cubic GeTe: theory against experiment

Density. Calculations give 5.878 g/cm³ with rVV10, 6.469 g/cm³ with PBEsol, 6.33 g/cm³ with r2SCAN+rVV10, 6.24 g/cm³ with vdW-DF3-opt2, 6.16 g/cm³ with rev-vdW-DF2, 6.124 g/cm³ with PBE, 6.49 g/cm³ with HSEsol, 6.232 g/cm³ with r2SCAN, 6.3 g/cm³ with HSE06, 6.27 g/cm³ with r2SCANh, 6.25 g/cm³ with optB86b-vdW and 6.32 g/cm³ with r2SCAN+D4. Experiment gives 6.16 g/cm³ (cubic, 298 K), 6.19 g/cm³ (β, cubic) and 6.14 g/cm³ (halite).

Volume. Calculations give 27.12 Å³/atom with MACE-MPA-0 (machine-learned potential), 25.32 Å³/atom with LDA, 25.77 Å³/atom with SCAN+rVV10, 26.64 Å³/atom with r2SCAN, 25.91 Å³/atom with WC, 25.28 Å³/atom with SG4, 27.18 Å³/atom with PBE, 26.44 Å³/atom with PBE0, 25.37 Å³/atom with MS2, 25.72 Å³/atom with PBEsol, 26.65 Å³/atom with revPBE0, 26.39 Å³/atom with HSE06, 26.86 Å³/atom with rev-vdW-DF2 and 27.11 Å³/atom with SevenNet-0 (machine-learned potential). Experiment gives 27.16 Å³/atom (diffraction), 26.81 Å³/atom (diffraction) and 27.27 Å³/atom (diffraction).

Lattice constant a. Calculations give 5.859 Å with HSE06+D3, 5.95 Å with r2SCAN0, 5.949 Å with r2SCAN+D4, 5.863 Å with LDA, 5.954 Å with HSE06, 5.958 Å with PBE0, 6.203 Å with BLYP, 5.938 Å with r2SCAN+D3, 5.974 Å with r2SCAN, 6.011 Å with PBE, 6.073 Å with RPBE, 5.902 Å with PBEsol, 6.094 Å with rVV10 and 5.881 Å with revPBE+D3. Experiment gives 6.01 Å (β, rock-salt, high-temperature phase, stable above 630-700 K), 6.02 Å (diffraction) and 6 Å (cubic rock-salt).